First-principles data

Compound & Symmetry & Case & Method & Remark & Cell volume per atom [Å3/atom] & experimental value \\
\hline
hcp Rh & P63/mmc & - & GFN1-xTB (tight binding) & - & 14 & Rh (Fm-3m): volume = 13.75 Å³/atom (diffraction) \\
Al2AsSb & R3m & - & GGA-PBE & - & 27 & - \\
8H-zinc(II) sulfide & P63mc, hexagonal & - & Stillinger-Weber (force field) & - & 20 & volume = 19.71 Å³/atom (8-layer polytype, diffraction) \\
BaCaTi2O6 & Amm2 & - & PBEsol+U & - & 12 & - \\
rock-salt rubidium bromide & - & under uniaxial strain of -1% in the [001] direction & r2SCAN+D3(BJ) & - & 40 & unstrained RbBr (Fm-3m): volume = 40.65 Å³/atom (diffraction) \\
ZrO2 & P42/nmc & at 3 GPa & DFT-LDA & - & 11 & ZrO2 (P42/nmc) at ambient pressure: volume = 11.13 Å³/atom (diffraction) \\
V2MnCoAs2 & R3m, rhombohedral & (11-20) biaxial strain, ε = -3% & PBE+U & - & 14 & - \\
Sn2GeSiO8 & Pmmm, orthorhombic & - & rigid-ion Morse (force field) & - & 10 & - \\
Sr2LaRuO6 & R-3, rhombohedral & - & r²SCAN & not the ground state & 15 & - \\
chalcopyrite silver gallium telluride & - & - & PET-OMat-S (machine-learned potential) & - & 32 & volume = 29.51 Å³/atom (diffraction) \\
SiCO4 & P21, monoclinic & (001) biaxial strain, ε = +1.2% & GGA-PBEsol & - & 10 & - \\
Al4HfZrC5 & R3m & -1% biaxial strain in the (0001) plane & r²SCAN & - & 12 & - \\